Simulation summary

Ga3P2As [P3m1], (11-20) surface, 7.9 Å film
functional: rSCAN
ionisation energy: 5.56 eV

SnSb2Se2Te2, nanosheet
functional: PBE
remark: doubtful
ionisation energy: 5.10 eV

TiSnSe4 [P21/m], sheet, 1 layer
functional: PBE+D3(BJ)
ionisation energy: 5.49 eV

MgIn2HfO6(11-20) slab [P-3m1], 7.0 Å film
functional: PBEsol
ionisation energy: 5.89 eV

CaAl2Si2, (11-20)-oriented film, about 8 Å thick
functional: PBEsol
ionisation energy: 3.92 eV

W2S3Se [P2_1/m], nanosheet, 2 layers
functional: HSEsol
ionisation energy: 5.91 eV

ZrTiS4 [P21/m], (010) surface, 5.6 Å film
functional: PBE
ionisation energy: 6.15 eV

lead monoselenide [Cmcm], nanosheet, 4 layers
functional: PBE
ionisation energy: 4.41 eV

HfSnS4 [P2/m], nanosheet, 2 layers
functional: HSE06
ionisation energy: 7.19 eV

Sc2In2AlN5(010) slab [Imm2], 9.2 Å film
functional: AM05
ionisation energy: 4.05 eV

strontium boride(311) slab [Pm-3m], 5.0 Å film
functional: r2SCAN
ionisation energy: 3.47 eV

TiO2 [Pnma], (010) surface, 9.4 Å film
functional: HSE06
ionisation energy: 8.40 eV
observed: TiO2 (anatase, I41/amd): ionisation energy = 7.3 eV (valence band maximum relative to vacuum)

LiCaP(10-10) slab [P-62m], 18.0 Å film
functional: HSE06@PBE
ionisation energy: 3.30 eV

InSbTeSe2, sheet
functional: r2SCAN
remark: doubtful
ionisation energy: 5.79 eV

ZrSnN2Cl2 [C2/m], nanosheet, 2 layers
functional: LAK
ionisation energy: 7.44 eV

Pt4SeS5Te2, nanosheet
functional: HSEsol
remark: doubtful
ionisation energy: 5.63 eV

InGa3AsPSb2(010) slab [Cm], 4.2 Å film
functional: r2SCAN
ionisation energy: 5.25 eV

Ga2AlP2As(100) slab [I-4m2], 5.9 Å film
functional: PBEsol
ionisation energy: 5.29 eV

SnGeTe2(010) slab [Cm], 6.4 Å film
functional: HSE03
ionisation energy: 4.64 eV

Al2CTe(11-20) slab [R3m], 7.3 Å film
functional: LDA
ionisation energy: 4.90 eV

zinc-blende indium monoantimonide(110) slab [F-43m], 11.6 Å film
functional: PBEsol
ionisation energy: 4.53 eV
observed: ionisation energy = 4.84 eV (single crystal, (110) face, 1x1 surface)

cubic gallium monophosphide(110) slab, 9.7 Å film
functional: WC
ionisation energy: 5.34 eV
observed: ionisation energy = 6.01 eV ((110) face)

rock-salt silver monochloride(001) slab [Fm-3m], 8.4 Å film
functional: HSE06@PBE
ionisation energy: 6.73 eV
observed: AgCl (Fm-3m): ionisation energy = 6 eV (photoemission threshold)

GeSiCSn(11-20) slab [R3m], 7.4 Å film
functional: PBEsol
ionisation energy: 4.56 eV